According to DFT (PBE), Ga2Co3Fe3C in P4mm (biaxial ε_∥ = +0.5%, (001) plane) has an average DOS within approximately ±0.2 eV of the Fermi level of 0.663 states/eV per atom, a spin polarization P close to the Fermi level of -55.25 % and a maximum site-projected spin moment of 2.468 μB.
According to PBE0, diamond cubic Si in Fd-3m has a theoretical band gap of 1.76 eV. Measurements on Si (Fd-3m) find a band gap of 1.1 eV (diamond cubic).
At the MACE-MPA-0 (machine-learned potential) level, ScInN2 in R-3m (+1% biaxial strain in the (0001) plane) shows a lowest zone-center optical phonon frequency (negative if imaginary) of 86.47 cm^-1.
At the r2SCAN meta-GGA level, ScK3Cl6 in Fm-3m shows a crystal density of 1.989 g/cm³, a mean nearest-neighbour distance of 2.789 Å, a cell parameter a of 10.78 Å and a mean Sc-site bond distance (CN = 6) of 2.477 Å.
At the DFT (PBEsol) level, ZrBe12 in I4/mmm shows a crystal density of 2.822 g/cm³, a mean nearest-neighbour distance of 2.182 Å and a mean Zr-site bond distance (CN = 20) of 2.742 Å.
At the DFT (PBEsol) level, NaMnH3 in Pm-3m (remark: not the ground state; doubtful: the gap is so narrow that the bands may be inverted) shows a harmonic mean of the directional hole effective masses of 0.539 m0.
According to PBE0, Ti3HfO8 in Immm (remark: doubtful: it includes the strain energy of another functional's geometry) has an energy relative to the Cmmm ordering of 1.967 meV/atom.
At the DFT (PBEsol) level, ZrSi3O8 in C2 (9 GPa) shows an electron effective mass of 2.77 m0.
At the HSE06@PBE level, NbLi6AsO8 in P2 shows a theoretical band gap of 5.18 eV.
At the DFT (PBEsol) level, Mo3Ru3Co in R3m (+3% biaxial strain in the (0001) plane, other dimensions held) shows an average DOS within approximately ±0.2 eV of the Fermi level of 1.199 states/eV per atom, a spin polarization P close to the Fermi level of -14.36 %, a maximum site-projected spin moment of 1.030 μB, a strain energy of 47.21 meV/atom and a direction-averaged in-plane stress σ_ip (positive for tension) of 16.71 GPa.
According to r2SCAN meta-GGA, a two-dimensional crystal of gallium(II) sulfide (GaS) (uniaxially strained in-plane by +1.6%, normal to a shortest lattice vector) has a theoretical band gap of 2.69 eV.
According to DFT (PBE), Al4NiPt3 in R3 (remark: doubtful) has an average DOS within approximately ±0.2 eV of the Fermi level of 0.185 states/eV per atom.